DFT results

optB88-vdW gives tetragonal Cu2NCl in P-4m2, #115 a DOS near EF (about ±0.2 eV) of 0.464 states/eV per atom and a Fermi velocity averaged over the Fermi surface of 3.523 10⁵ m/s.
PBE+U predicts that triclinic CoZnTi2O6 (cobalt zinc titanium oxide) in P1, #1 has a net magnetic moment μ of 0.30 μB/atom.
PBEsol+D3(BJ) predicts that trigonal ordered In0.5Ga0.5Se in P3m1, #156 has a theoretical Eg^dir of 0.329 eV.
GGA-PBE gives zinc blende Si0.5Sn0.5 (+1% uniaxial strain along [111]) a hole effective mass (harmonic mean over directions) of 0.052 m0, an E_strained − E_unstrained of 0.934 meV atom⁻¹ and a σ_uniaxial (tensile > 0) of 1.073 GPa.
HSE06@PBE predicts that trigonal beryllium chloride in P-3m1, #164 has a theoretical VBM–CBM gap of 7.18 eV.
rSCAN predicts that trigonal ordered InAs0.5Sb0.5 in P3m1, #156 (at 1.5 GPa) has a theoretical VBM–CBM gap of 0.00 eV. In the lab, InAs0.5Sb0.5 (alloy, zinc blende, F-43m) shows a band gap of 0.11 eV (film, 5 K, magneto-infrared transmission).
r²SCAN+D3(BJ)-ATM predicts that hexagonal tungsten disulphide in P63/mmc, #194 (+3% biaxial strain in the (0001) plane) has an E_strained − E_unstrained of 29.83 meV atom⁻¹ and a mean in-plane stress (negative in compression) of 8.356 GPa.
GGA-PBEsol gives double perovskite NbScBa2O6 (-1.6% biaxial strain in the (001) plane) a static relative permittivity of 50.9. Experiment gives unstrained NbScBa2O6 (phase not stated) a static permittivity of 35.7 (ceramic, microwave).
RPBE predicts that Zr4Mo2BN in P-3m1 (remark: doubtful: it includes the strain energy of another functional's geometry) has an E_f of -0.26 eV/atom.
MS2 gives trigonal WZr7N8 (tungsten zirconium nitride) in P-3m1, #164 a DOS near EF (about ±0.4 eV) of 0.437 states/eV per atom.
DFT-LDA predicts that monoclinic TaY2NO8 in Cm, #8 (remark: doubtful: it includes the strain energy of another functional's geometry) has an E_f of -2.61 eV/atom.
GGA-PBEsol gives trigonal CoZn5O6 (cobalt zinc oxide) in P3m1, #156 (+2% biaxial strain in the (0001) plane) a lattice strain perpendicular to the (0001) planes of -2.094 %.
PBE+D3(BJ) gives tetragonal SrPbF4 (strontium lead fluoride) in P4/nmm, #129 a cell volume per atom of 16.6 Å³/atom.
GGA-PBEsol gives orthorhombic bismuth niobate in Cmmm, #65 a bulk modulus of 164 GPa.
SevenNet-0 (machine-learned potential) predicts that rhombohedral ErNbC2 (erbium niobium carbide) in R-3m, #166 has a cell volume per atom of 13.3 Å³/atom.
rev-vdW-DF2 gives orthorhombic TaW3S8 (tantalum tungsten sulfide) in Pmm2, #25 an E_f of -1.02 eV/atom.